DFT results

According to PBEsol, Ag3CuAl4Te8 (space group P-4) has a volume of 29.1 Å³ per atom.

According to r2SCAN, CoLuGe3 (space group I4mm) has a density of states within about 0.2 eV of the Fermi level of 0.273 states/eV per atom.

At the r2SCAN level, Nb2Ta6Sc (space group P-3m1) (ε_[11-20] = -2%, uniaxial) shows a density of states within about 0.2 eV of the Fermi level of 1.119 states/eV per atom, an energy relative to the unstrained cell of 2.635 meV/atom and a uniaxial stress, positive in tension of -2.274 GPa.

At the HSE06 level, SnZrSr2O6 (space group P21/c) shows a calculated smallest direct gap of 5.977 eV.

At the PBEsol level, In2Pu (space group Fd-3m) shows a density of 10.69 g/cm³, a mean distance to the nearest neighbour of 3.133 Å, a lattice constant a of 8.380 Å and a mean distance from the In site to its 6 nearest neighbours of 2.963 Å.

In experiments on unstrained Bi4Ge3O12 (I-43d), the refractive index is 2.15 (quoted scintillator value). At the rev-vdW-DF2 level, Bi4Ge3O12 (bismuth germanate) (space group I4/mmm) (ε_[110] = +3%, uniaxial) shows an onset of strong absorption (10 per μm) of 3.535 eV, a reflectance at 589 nm of 22.48 %, a refractive index at 589 nm of 2.802, an extinction coefficient at 589 nm of 0.051, a refractive index at 193 nm of 2.367 and an extinction coefficient at 193 nm of 2.013.

At the PBEsol level, Mn5Pt4 (space group I4/mmm) (lattice fixed to that of Pt4Ni5) (remark: doubtful) shows a density of states within about 0.2 eV of the Fermi level of 0.995 states/eV per atom, a spin polarisation near the Fermi level of -9.41 % and a largest spin moment on one atom of 2.191 μB.

At the r2SCAN level, MgSn4S5 (space group I4/m) (remark: doubtful) shows a hole mass (harmonic mean over directions) of 0.441 m_e.

According to PET-MAD-S 1.6 (machine-learned potential), Zr3HfSi2C6 (space group P3m1) has a bulk modulus of 158 GPa.

At the PBEsol+DMFT level, MnPtCu2 (space group P4/mmm) (at 2.5 GPa) shows a largest lasting moment of a d shell in the paramagnet of 3.833 μB and a largest instantaneous moment of a d shell of 3.933 μB.

According to PBEsol, Mo4AlGeC2 (space group P-6m2) has a lowest optical phonon at the zone centre (negative if imaginary) of 76.55 cm⁻¹.

At the r²SCAN+SOC level, GaPt2PdSc4 (space group R-3m) (ε_[0001] = +1.5%, uniaxial) shows a volume of 18.1 Å³ per atom.

According to PBEsol, Ni2CoPdGe2 (space group P-6m2) has a volume of 12.3 Å³ per atom.

According to r²SCAN+D3(BJ), C4F6 (space group R-3m) ((0001) plane strained biaxially by +1%) has a lowest optical phonon at the zone centre (negative if imaginary) of -44.43 cm⁻¹.

According to MACE-MPA-0 (machine-learned potential), Sc5Zr3Mg6 (space group Amm2) (Amm2-ordered, unlike-pair fraction 62%) has a formation energy of -0.04 eV per atom.

According to PBEsol+DMFT, ZnMnPb2O2SeS (space group P3m1) has a largest lasting moment of a d shell in the paramagnet of 4.784 μB and a largest instantaneous moment of a d shell of 4.807 μB.

According to PBEsol, MgSc2Rh (space group P4/mmm) has a bulk modulus of 68 GPa.

At the r2SCAN level, Bi2FeNaO6 (space group R3) shows a volume of 13.5 Å³ per atom.

According to r2SCAN, Ag2O (silver oxide) (space group R-3m) ((0001) plane strained biaxially by +2.4%) has a strain normal to the (0001) plane of -2.729 %.

According to MS-PBEl, CrVP8 (space group C2) (lattice fixed to that of TiCrP8) has a net magnetic moment of 0.18 μB per atom.

According to PBEsol, MgZnO2 (space group Pmmn) has a hole mass (harmonic mean over directions) of 1.384 m_e.

At the r²SCAN+rVV10 level, Hg2Cd2Se3S (space group Pm) (remark: doubtful: it includes the strain energy of another functional's geometry) shows a formation energy of -0.46 eV per atom.

At the HSE06 level, Fr2AsOF5 (space group I4mm) shows a calculated smallest direct gap of 5.261 eV.

According to HSE06, ZnCaO2 (space group Pmmn) has a calculated smallest direct gap of 4.556 eV and a hole mass (harmonic mean over directions) of 0.853 m_e.

At the r2SCAN level, Cr2Sr3S8 (space group R-3m) shows a density of states within about 0.4 eV of the Fermi level of 0.317 states/eV per atom, a spin polarisation near the Fermi level of 97.67 % and a largest spin moment on one atom of 1.330 μB.

According to PBEsol, Cu3MoS4 (space group Ima2) has a volume of 17.7 Å³ per atom.

At the rev-vdW-DF2 level, GeBi4S7 (space group Cm) shows a hole mass (harmonic mean over directions) of 0.521 m_e.

According to PBEsol, FeKSe2 (space group C2/c) ((001) plane strained biaxially by -1.5%) has a net magnetic moment of 0.00 μB per atom.

At the r2SCAN level, PdGe3 (space group Pmmn) shows a formation energy of 0.09 eV per atom.

At the RPA@PBEsol level, AuCo4 (space group I4/m) (spin polarization neglected) (remark: doubtful: it includes the strain energy of another functional's geometry) shows an energy relative to the ferromagnetic start of 381.5 meV per Co atom.

According to SCAN, InSeBr (indium selenide bromide) (space group P21/m) has a calculated band gap of 1.67 eV.

In the lab, unstrained C6H8N10O10 (P-1) shows a volume of 10.11 Å³/atom (173 K, diffraction). At the rVV10 level, C6H8N10O10 (space group P-1) ((001) plane strained biaxially by -0.5%) shows a volume of 9.9 Å³ per atom.